First-principles data

Cu₃SbS₄ (P-43m), +2.4% uniaxial strain parallel to [111] | DFT-r2SCAN | D(E) averaged from about 0.2 eV below to about 0.2 eV above EF 0.246 states/eV per atom | strain-induced change in total energy 3.211 meV atom⁻¹ | applied uniaxial stress (σ > 0 for tension) 2.248 GPa
Al3PAs2 (Imm2) | DFT-PBEsol | polycrystalline longitudinal sound velocity 6.349 km s⁻¹ | transverse wave speed cT in a polycrystalline solid 3.551 km s⁻¹ | Debye characteristic temperature from elastic data 419.2 K
intermetallic MgNiCuZn (F-43m), P = 7.5 GPa | PET-OMat-S (machine-learned potential) | lowest ω_opt(Γ) (< 0 if imaginary) 152.7 1/cm
Al₂AsSb (P3m1), (0001) in-plane biaxial strain of -0.5% | LDA+SOC | strain-induced change in total energy 0.588 meV atom⁻¹ | mean in-plane stress σ∥ (positive = tensile) -0.702 GPa
HgGaSbTe (R3m) | PET-MAD-S 1.6 (machine-learned potential) | average volume per atom 32.0 Å3/atom
Zr3FeZn2 (P4/mmm) | PET-OMat-S (machine-learned potential) (remark: without LO-TO splitting) | maximum zone-center phonon frequency (no LO-TO splitting) 212 1/cm
calcium scandate (CaSc₂O₄) (Fd-3m) | DFT-r2SCAN | lowest ω_opt(Γ) (< 0 if imaginary) 158.0 1/cm | mean κ_lat (T = 300 K) 13.76 W/mK | κl,avg (300 K, no isotope scattering) 13.81 W/mK
Mg2Hg4Se5Te (P3m1) | PET-OMat-S (machine-learned potential) | bulk modulus B 40 GPa
Pb₃Sn₂S₂Se₃ (R3m), (11-20) in-plane biaxial strain of -1.5% | DFT-r2SCAN (remark: without LO-TO splitting) | maximum zone-center phonon frequency (no LO-TO splitting) 226 1/cm
zinc hafnium oxide (Zn₂HfO₄) (Pbam) | LAK (remark: doubtful: it includes the strain energy of another functional's geometry) | heat of formation -2.63 eV atom⁻¹
rock-salt ScN (Fm-3m) | revTPSS | theoretical energy gap 0.00 eV [experiment: band gap 0.9 eV]
Ba₂Sc₂Ag₂S₄TeSe (Amm2) | evGW@r2SCAN | theoretical energy gap 2.30 eV
zirconium tantalum nickel silicide (ZrTaNiSi₃) (Amm2) | DFT-HSE06 | theoretical energy gap 0.00 eV
niobium disulphide (NbS₂) (R-3m), (0001) plane strained biaxially by -1.5%, remaining dimensions unchanged | HSE06+D3(BJ) (remark: without LO-TO splitting) | maximum zone-center phonon frequency (no LO-TO splitting) 447 1/cm [experiment: unstrained NbS2 (3-layer polytype, R3m): highest zone-centre phonon 450 cm⁻¹ (Raman spectroscopy)]
scandium gallium nitride (Sc₅GaN₆) (Pmmm) | DFT-r2SCAN | heat of formation -1.85 eV atom⁻¹
CdIn₂SiO₆ (R3) | DFT-HSE06 | theoretical energy gap 3.02 eV